First-principles data

We ran DFT (PBEsol) on PdScAs (F-43m, no. 216) and found that its atomic volume is 18.5 Å^3/atom.
When Al2CaS4 (R-3m, no. 166) is calculated with MACE-MPA-0+D3(BJ) (machine-learned potential), the atomic volume is 21.9 Å^3/atom.
When MgMnPt2 (Pmmm) (at 3 GPa) is calculated with DFT (r2SCAN), the atomic volume is 14.9 Å^3/atom.
We ran hybrid DFT (HSE06) on GaW2C (R3m, no. 160) (-1.2% (0001) biaxial strain) and found that its atomic volume is 12.9 Å^3/atom.
We ran PET-OMat-S (machine-learned potential) on Ti5Pd3 (P4/mmm) and found that its atomic volume is 16.1 Å^3/atom.
When Al4TaTi3 (C2/m, no. 12) is calculated with hybrid DFT (HSE06), the atomic volume is 16.1 Å^3/atom.
We ran DFT-LDA on ordered Mg0.4Hg0.2Zn0.4Te (I-4m2, no. 119) (1.5 GPa) and found that its atomic volume is 29.4 Å^3/atom.
We ran DFT (r2SCAN) on AgSc4Zr (P4/mmm) and found that its atomic volume is 23.1 Å^3/atom.
When Cu2CdSiSTe3 (Cm) is calculated with DFT-LDA, the atomic volume is 24.6 Å^3/atom.
We ran PET-MAD-S 1.6 (machine-learned potential) on GaInMg2Ba (Fmm2, no. 42) and found that its atomic volume is 27.8 Å^3/atom.
We ran BEEF-vdW on Ti3S2Se4 (P3m1, no. 156) (+0.5% (0001) biaxial strain) and found that its atomic volume is 23.2 Å^3/atom.
Measurements on In3Ni2 (P-3m1) find a volume of 17.65 Å³/atom (diffraction). When In3Ni2 (P-3m1, no. 164) is calculated with DFT (PBEsol), the atomic volume is 17.3 Å^3/atom.
We ran HSE06+D3 on LiYBr4 (C2/m) and found that its atomic volume is 30.4 Å^3/atom.
We ran DFT (r2SCAN) on PtNb (P4/nmm, no. 129) and found that its atomic volume is 16.5 Å^3/atom.
When ordered Mg0.5Hg0.25Zn0.25S (R3m, no. 160) is calculated with PET-MAD-S 1.6 (machine-learned potential), the atomic volume is 22.7 Å^3/atom.
We ran GFN1-xTB (tight binding) on NbV3N4 (I4/mmm, no. 139) and found that its atomic volume is 7.9 Å^3/atom.
We ran HISS on SrCa2Tl2As4 (C2/m) and found that its atomic volume is 29.8 Å^3/atom.
We ran r2SCAN+SOC on ZnPt2Rh (Cmmm, no. 65) (-3% (001) biaxial strain) and found that its atomic volume is 13.9 Å^3/atom.
When BeCd4SSe4 (Imm2) is calculated with PET-OMat-S (machine-learned potential), the atomic volume is 26.2 Å^3/atom.
We ran DFT (r2SCAN) on NiTiSi4 (C2/m, no. 12) and found that its atomic volume is 14.6 Å^3/atom.
When ordered MgSe0.5Te0.5 (R-3m, no. 166) (2 GPa) is calculated with PET-OMAD-S (machine-learned potential), the atomic volume is 22.1 Å^3/atom.
We ran DFT (PBEsol) on ZnCuSr (P4/nmm, no. 129) and found that its atomic volume is 22.6 Å^3/atom.
We ran HSE12s on ordered Sc0.25In0.25Al0.25Ga0.25N (Cm, no. 8) and found that its atomic volume is 10.4 Å^3/atom.
We ran HSEsol on Sn3Tl7 (C2/m, no. 12) and found that its atomic volume is 27.9 Å^3/atom.